Calculated properties

When Pb in Fm-3m is calculated with revTPSS, the volume is 30.1 Å³ per atom. In experiments on it, the volume is 30.33 Å³/atom (diffraction).

When TiBr2 in P-3m1 is calculated with vdW-DF-cx (remark: in its own antiferromagnetic order), the net magnetic moment is 0.00 μB per atom.

We ran rev-vdW-DF2 on Tl-2212 (Tl₂Ba₂CaCu₂O₈) and found that its net magnetic moment is 0.00 μB per atom.

We ran B3LYP on MoI₂ in Cmce (remark: it relaxed far from the starting structure) and found that its lattice constant a is 18.538 Å, its lattice constant b is 13.132 Å and its lattice constant c is 13.130 Å. Experimentally, it has a = 15.803, b = 12.562, c = 12.562 Å (diffraction, on the paper's own axes).

We ran optB86b-vdW on 3C-SiC in F-43m (remark: without LO-TO splitting) and found that its highest zone-center phonon frequency is 780 cm⁻¹. Measurements on it find a highest zone-centre phonon of 797.5 cm⁻¹ (3C (zinc blende), 292 K, FTIR reflectance).

When Ni₃TeO₆ in R3 is calculated with optB88-vdW, the longitudinal speed of sound is 6.58 km/s, the transverse speed of sound is 3.41 km/s and the Debye temperature is 518 K.

When fluorite CdF₂ in Fm-3m is calculated with vdW-DF2, the TO phonon at Γ is 197 cm⁻¹. Measurements on it find a zone-centre TO phonon of 206 cm⁻¹ (fluorite, 298 K).

We ran B3LYP on rocksalt NdN (remark: 4f levels left out) and found that its calculated band gap is 1.09 eV.